Computed values

## Zn3MnTe4 (space group P-42m), Sb dopant on a Te site, 1 of 16 replaced
DFT (r2SCAN) results
maximum local spin moment: 4.295 μB

## Co2SrSb2 (space group I4/mmm), (1 0 1) slab, 12.0 Å thick
DFT (r2SCAN) results
surface energy: 0.78 J m⁻²

## LaKSSe (space group R3m), (11-20) slab, 8.6 Å thick
hybrid DFT (HSE06) results
nearest-neighbor distance averaged over all atoms: 2.892 Å
film thickness t from the outermost nuclear positions: 6.701 Å
shortest nearest-neighbor distance: 2.725 Å

## TlHClBr (space group Cm), (0 1 0) slab, 15.0 Å thick
DFT (r2SCAN) results
E_vac − E_CBM: 2.41 eV

## AlCuCaBa (space group R3m), neutral Ca-on-Ba antisite, 28-atom cell, chemical potentials of the pure elements
DFT (LDA) results
remark: doubtful: it includes the strain energy of another functional's geometry
energy of formation: 0.08 eV

## Ba2MgAu4Si3 (space group P-4m2), Al substituting for Si (4-fold site), 1 in 12
hybrid DFT (HSE06) results
D(E) averaged from about 0.4 eV below to about 0.4 eV above E_F: 0.344 states/eV per atom

## NbHfCN (space group P3m1), neutral C vacancy defect (next to 6 Nb), cell size N_atoms = 32
BEEF-vdW results
D(E) averaged from about 0.4 eV below to about 0.4 eV above E_F: 0.377 states/eV per atom

## Ag2GeSSe2 (space group Cmc21), (1 0 0) slab, 6.1 Å thick
DFT (LDA) results
remark: doubtful: it includes the strain energy of another functional's geometry
surface energy: 0.32 J m⁻²

## Pt5MoTa2 (space group Cmmm)
v2-sregTM results
D(E) averaged from about 0.4 eV below to about 0.4 eV above E_F: 0.580 states/eV per atom

## Ga2LaSiGe (space group P3m1)
DFT (r2SCAN) results
density: 5.646 g/cm3
nearest-neighbor distance averaged over all atoms: 2.640 Å
average bond length from Ge to its 4 closest atoms: 2.571 Å
average bond length from Si to its 4 closest atoms: 2.528 Å

## V5GaAl2 (space group I4/mmm)
DFT (PBEsol) results
heat of formation: -0.17 eV per atom

## ScLu3H4O4Se4 (space group Cm)
mBJ results
remark: doubtful
orientationally averaged effective hole mass (harmonic average): 0.853 m_0

## Cu3NiLa2Si4 (space group P-4m2), Pt dopant on a Cu site (site 1 of 3), 1 of 9 replaced
HISS results
D(E) averaged from about 0.4 eV below to about 0.4 eV above E_F: 0.260 states/eV per atom

## SrCaTi2O6 (space group I-42m), (100) surface, 10.8 Å film
DFT (r2SCAN) results
nearest-neighbor distance averaged over all atoms: 1.984 Å
film thickness t from the outermost nuclear positions: 10.12 Å
shortest nearest-neighbor distance: 1.766 Å

## Sc4YN5 (space group C2/m), (1 0 0) slab, 9.3 Å thick
DFT (PBEsol) results
E_vac − E_VBM: 3.81 eV

## Ga4P3Sb (space group I-42m), (1 0 0) slab, 11.2 Å thick
DFT (r2SCAN) results
E_vac − E_CBM: 4.56 eV

## Ta2Sr3O8 (space group R-3m)
DFT (r2SCAN) results
heat of formation: -3.24 eV per atom

## Fe4RuZr5 (space group P4/mmm), (1 0 1) slab, 12.4 Å thick
DFT (PBEsol) results
surface energy: 2.69 J m⁻²

## SiGeO4 (space group Cmmm), neutral O vacancy defect (next to 1 Ge and 2 Si), 24-atom cell, chemical potentials of the pure elements
SevenNet-l3i5 (machine-learned potential) results
energy of formation: 4.38 eV

## TiInAg3Se4 (space group P-43m)
DFT (PBEsol) results
one-third of the trace of the high-frequency dielectric tensor: 8.380
isotropically averaged refractive index n(λ → ∞): 2.895
optical anisotropy Δn (n_e − n_o): 0.000

## Al4FeLa (space group Pmma), (0 0 1) slab, 6.9 Å thick
optPBE-vdW results
D(E) averaged from about 0.2 eV below to about 0.2 eV above E_F: 0.767 states/eV per atom
spin polarisation near the Fermi level: -21.21 %
maximum local spin moment: 1.285 μB

## Co3NiAl4 (space group P4/mmm)
DFT (PBEsol) results
D(E) averaged from about 0.4 eV below to about 0.4 eV above E_F: 0.518 states/eV per atom
maximum local spin moment: 0.000 μB
spin polarisation near the Fermi level: 2.22 %

## Al5GaSb6 (space group R3), neutral H in an interstitial position, 48-atom cell, chemical potentials of the pure elements
PET-OMAD-S (machine-learned potential) results
energy of formation: 1.01 eV

## orthorhombic SnSe (space group Pnma), nanosheet, 3-layer
hybrid DFT (HSE06) results
calculated electronic band gap: 1.28 eV
measured: SnSe (alpha phase, Pnma): band gap = 1.4 eV (few layers, film, 6 layers, 4.2 K, scanning tunneling spectroscopy)

## Mg4RbP2As (space group P4/mmm), neutral Rb vacancy defect, cell size N_atoms = 32
TPSS results
calculated maximum bandgap in the neighbourhood of the Fermi energy: 1.294 eV
calculated highest occupied to lowest unoccupied eigenvalue gap: 0.000 eV

## Cu2GeSeTe2 (space group Imm2), (1 0 0) slab, 4.2 Å thick
vdW-DF-C09 results
remark: doubtful: it includes the strain energy of another functional's geometry
surface energy: 0.50 J m⁻²

## InPd8 (space group I4/mmm)
N12 results
atomic volume: 15.2 Å³ per atom

## AgSbGa2S5 (space group P3m1)
DFT (LDA) results
remark: doubtful: it includes the strain energy of another functional's geometry
heat of formation: -0.45 eV per atom

## MgB7 (space group Imma)
hybrid DFT (HSE06) results
calculated maximum bandgap in the neighbourhood of the Fermi energy: 2.156 eV
calculated highest occupied to lowest unoccupied eigenvalue gap: 2.156 eV
measured: band gap = 1.9 eV (single crystal, UV-vis spectroscopy)

## IrPt4Ni7 (space group P-3m1), Co substituting for Ni (site 1 of 4), 3.57% Co
DFT (PBEsol) results
cell parameter a: 2.647 Å
lattice parameter c: 24.82 Å
doped-site bond distance d_avg, averaged over the 12 nearest neighbours: 2.628 Å
lattice volume change on a per-atom basis: 0.028 %

## orthorhombic perovskite ZrSrO3 (space group Pnma), Lu dopant on a Sr site, 1 of 8 replaced
DFT (r2SCAN) results
cell parameter a: 5.840 Å
lattice parameter b: 8.171 Å
lattice parameter c: 5.746 Å
doped-site bond distance d_avg, averaged over the 8 nearest neighbours: 2.500 Å
lattice volume change on a per-atom basis: -1.268 %

## A15 SnMo3 (space group Pm-3n), Cr dopant on a Mo site, 1 of 24 replaced
DFT (r2SCAN) results
energy of substitution: 0.76 eV